Crystal & Symmetry & Case & Functional & Remark & Result & lab value \\
\hline
boron nitride & Fmm2 & +3% isotropic strain within the (010) plane & GFN1-xTB (tight binding) & - & E(ε) − E(0) 51.17 meV per atom; mean in-plane stress σ$_∥$ (positive = tensile) 27.54 GPa & - \\
Al$_2$In$_3$P$_3$As$_2$ & Cm & biaxially strained by +1.5% in the (001) plane, cell otherwise fixed & GGA-PBEsol & - & electron effective mass 0.07 m_0 & - \\
CoRu$_7$ & Pmmm & +1.6% isotropic strain within the (001) plane & GGA-PBE & - & N(E) within ~0.2 eV of E$_F$ 1.244 states/eV per atom; spin polarization near the Fermi level -7.64 %; max. atomic spin moment m$_s$ 1.202 Bohr magnetons; E(ε) − E(0) 12.14 meV per atom; mean in-plane stress σ$_∥$ (positive = tensile) 9.063 GPa & - \\
BP & P63mc & at 10 GPa & r²SCAN+D4 & - & minimum optical phonon frequency ω$_{min}$ at the Γ point (imaginary modes negative) 220.4 cm⁻¹; average ε$_∞$ 8.674 & BP (zinc-blende, F-43m) at ambient pressure: electronic permittivity 8.2 \\
Ni$_{13}$Gd$_4$C$_4$ & Cmmm & - & PBE+U & - & E$_{form}$ -0.30 eV atom⁻¹ & - \\
SnCSi$_2$O$_8$ & C2 & biaxially strained by -2.25% in the (001) plane, cell otherwise fixed & PBEsol0 & - & calculated minimum vertical band gap 5.435 eV & - \\
TiZrC$_2$ & Pmmn & - & vdW-DF-C09 & - & N(E) within ~0.2 eV of E$_F$ 0.150 states/eV per atom & - \\
Pd2TeSeS2 & Pc & +1.2% uniaxial strain along [001] & HSE & - & calculated minimum vertical band gap 1.727 eV & - \\
copper monoxide & P4$_2$/mmc & +1.5% isotropic strain within the (001) plane & GGA-PBE & without LO-TO splitting & highest Γ-point phonon frequency 525 cm⁻¹ & unstrained CuO (monoclinic (tenorite), C2/c): highest zone-centre phonon 625 cm⁻¹ (powder, 300 K, Raman spectroscopy) \\
BaLuMn2O5 & P4/nmm & - & PBE+U & - & E$_{form}$ -2.83 eV atom⁻¹ & - \\
TaNb2VC2 & Cm & - & MACE-MPA-0 (machine-learned potential) & - & G$_{VRH}$ 79.17 GPa; isotropic Young's modulus in the Voigt–Reuss–Hill (VRH) scheme 213.0 GPa; Hill-averaged Poisson ratio 0.345; longitudinal wave velocity of the polycrystalline aggregate 6.035 km s⁻¹; transverse acoustic velocity v$_T$ in polycrystalline form 2.933 km s⁻¹; Debye characteristic temperature from elastic data 414.3 K & - \\
MgPbS$_2$ & P3m1 & - & HSE06@PBE & - & calculated E$_g$ 1.86 eV & - \\
WMo$_3$Se$_8$ & Pmm2 & -0.75% isotropic strain within the (010) plane & LDA & - & hole eff. mass (directional harmonic avg.) 0.955 m_0 & - \\
Ti$_{2}$MoIrSi$_{4}$ & Pm, no. 6 & - & PET-MAD-S 1.6 (machine-learned potential) & - & minimum optical phonon frequency ω$_{min}$ at the Γ point (imaginary modes negative) 111.4 cm⁻¹ & - \\
SnPSe3 & C2/m & - & rev-vdW-DF2 & - & calculated E$_g$ 0.25 eV & SnPSe3 (Pc): band gap 2.0 eV (77 K) \\
chromium disulfide & Fd$\bar{3}$m & - & GGA-PBEsol & - & volumetric mass density 3.829 g/cm3; average nearest-neighbor distance 2.322 Å; unit-cell edge length a 9.306 Å; average Cr-site bond length (6 nearest neighbors) 2.322 Å & - \\